Calculated properties

With r2SCAN, we obtain for CdMgSi₂Sb₄ [I4̄] a K_0 of 50 GPa.

Calculations on BiAs2S4 [P1] with HSE06 yield a calculated minimum direct band gap of 1.95 eV and a calculated energy gap including spin-orbit interaction of 1.36 eV.

Calculations on the (111̄) surface of Ca₇GeRu₁₆O₄₈ [Cm] with PBEsol (remark: may be polar) yield a surface energy of 0.8 J/m^2.

With r2SCAN, we obtain for AlGa₇P₈ [F4̄3m] (anion: P) a hydrolysis energy (forming PH₃) of -1.93 eV per H₂O.

Calculations on MnSc₃₂Sb₃₁ [Im3̄m] with r2SCAN yield a maximum local moment m_max of 4.35 μ_B, a volume magnetization μ_0M of 0.12 T and a Fermi-level spin polarization magnitude of 48 %.

Calculations on the (001) surface of Cu₂CaSi₂ [I4/mmm] (slab: large) with RPBE yield a H adsorption energy (RPBE) of -0.34 eV.

Calculations on antiperovskite CdNi₃N with r2SCAN yield a lowest antisite pair formation energy of 2.44 eV.

With r2SCAN+rVV10, we obtain for the (151) surface of SnSe3 [Cmcm] (remark: perhaps lowered by a distortion) a surface energy of 0.1 J/m^2.

With r2SCAN+rVV10, we obtain for the (211) surface of Ba5In4Bi5 [P4nc] a surface energy of 0.6 J/m^2.

Calculations on an In-for-Ti substitution (In_Ti) in Ti₃Zn₂O₈ [P4₃32] with the study of a defect (r2SCAN, along one configuration coordinate) yield a full width at half height of the defect luminescence band at room temperature of 0.64 eV and a total Huang-Rhys (HR) factor of the defect centre of 21.5.

With the study of adsorption in HSE06+D4 (starting from r2SCAN's structures), we obtain for the (001) surface of Ti₅N₄ [I4/m] an adsorption energy ΔE_H calculated with HSE06+D4 of -0.80 eV.

With r2SCAN, we obtain for the (100) surface of OsLaGe₃ [I4mm] a WF of 4.1 eV.

Calculations on Ba₄MgC₄N₈F₂ [I4̄] with HSE06 yield a calculated band gap of 4.9 eV.

Calculations on a neutral vacancy on the Hg sublattice (V_Hg) in Hg₄TeSe₃ [Pmn2₁] with r2SCAN+rVV10 yield a ΔM_tot per vacancy of 0.00 μ_B.

With r2SCAN, we obtain for the (202̄1) surface of Zr₅Tm [P6̄2m] a surface energy of 1.8 J/m^2.

Calculations on a P-for-S substitution (P_S) in Al₂CS [I4̄2d] with the study of a defect in HSE06 (with r2SCAN's lattice and size correction) yield an E_C − E_D (HSE06) of 2.30 eV, a HSE06 defect acceptor level above the VBM of 0.71 eV and a deepest defect level from the nearest band edge (HSE06) of 0.71 eV.

With r2SCAN, we obtain for a neutral vacancy on the N sublattice (v_N) in V₃GaN₂ [P6₃/mmc] (N-rich) a ΔE_f of 2.2 eV.

Calculations on the (110) surface of Y3Cu3Sb4 [I-43d] with r2SCAN+rVV10 yield a surface energy of 1.3 J/m^2.

Calculations on an O self-interstitial (Oᵢ) in ordered inverse spinel TiZn₂O₄ with r2SCAN, against HSE06's band edges yield a donor energy level below the bottom of the conduction band of 3.18 eV, an acceptor ionization energy of 2.57 eV and an ionisation energy of the defect's deepest level with respect to the closer band edge of 1.59 eV.

Calculations on the (211) surface of W₂Bi₂O₉ [Pbcn] with r2SCAN yield a surface energy of 0.7 J/m^2.

Calculations on monoclinic Cu₂GeS₃ with HSEsol yield a calculated minimum direct band gap of 1.38 eV, a calculated energy gap including spin-orbit interaction of 1.38 eV, a mass per unit volume of 4.56 g/cm^3 and a signed distance to the hull of all other phases (positive above) of -29 meV atom⁻¹. Measurements on it find a band gap of 1.59 eV (exciton photoluminescence), a band gap of 1.65 eV (powder, 295 K, quantum-efficiency edge) and a density of 4.36 g/cm³.

With r2SCAN+rVV10, we obtain for CrB-type PtHf a K_0 of 196 GPa.

With PBEsol, we obtain for CrSc₇B₁₆ [P6/mmm] a G of 215 GPa and a tensile modulus of 480 GPa.

With r2SCAN, we obtain for the (213̄1) surface of YLa₃O₆ [R3̄] a surface energy of 1.0 J/m^2.

With r2SCAN, we obtain for the (111) surface of TaSi₁₅B₈P₈ [C2] (remark: perhaps lowered by a distortion) a surface energy of 1.5 J/m^2.

Calculations on In₅As₃Se₃ [Cm] with r2SCAN yield a volume of 29 Å³ per atom.

Calculations on rhombohedral TiBaO₃ with r2SCAN yield a volume of 13 Å³ per atom. In experiments on it, the volume is 12.85 Å³/atom (diffraction).

With r2SCAN+U, we obtain for MoGdSr₂O₆ [P2₁/c] a G of 65 GPa and a tensile modulus of 169 GPa.

With a learned potential (on structures that it relaxed and DFT didn't), we obtain for cation-ordered wurtzite WZn₃N₄ (ion: Cu, by: interstitial, directions: 1) a ML-potential diffusion barrier for interstitial copper along the most favourable path of 0.787 eV.

Calculations on CoSbS [P2₁3] with r2SCAN yield a mass per unit volume of 7.12 g/cm^3, a signed distance to the hull of all other phases (positive above) of 21 meV atom⁻¹ and a cohesive energy (E_coh) of 3.76 eV/atom. As measured, it has a density of 7.08 g/cm³ (ullmannite type, high-pressure modification, 298 K, X-ray density).

Calculations on ScSeF [Cmcm] with the study of doping limits (r2SCAN, against HSE06's band edges) yield a CBM energy minus n-type Fermi-level pinning energy of -0.17 eV and a p-type pinning level E_pin − E_VBM of 0.28 eV.

With r2SCAN, we obtain for Na8Si7O18 [R-3m] a G of 72 GPa and a tensile modulus of 182 GPa.